Q: What does HSE06@PBE give for TaNbO5 (space group Pmn21) (+3% biaxial strain in the (001) plane, other dimensions held)?
A: The calculated band-gap energy is 4.16 eV.

Task: estimate the r²SCAN result for OsFe₂Pt (space group P4/mmm).
Answer: density of electronic states g(E) within roughly 0.4 eV on either side of the Fermi level 0.650 states/eV per atom and largest single-site spin moment (m_max) 3.002 Bohr magnetons

Experiment gives unstrained Cu (Fm-3m) a volume of 11.49 Å³/atom (180 K, diffraction).
Q: What does r²SCAN give for hcp Cu (space group P63/mmc) (+2.4% biaxial strain in the (11-20) plane)?
A: The atomic volume is 11.8 Å³/atom.

Task: estimate the GGA-PBE result for CsKHfF₆ (space group P3m1) (-1.2% biaxial strain in the (0001) plane).
Answer: E_strain 0.743 meV per atom and mean in-plane stress (negative in compression) -0.541 GPa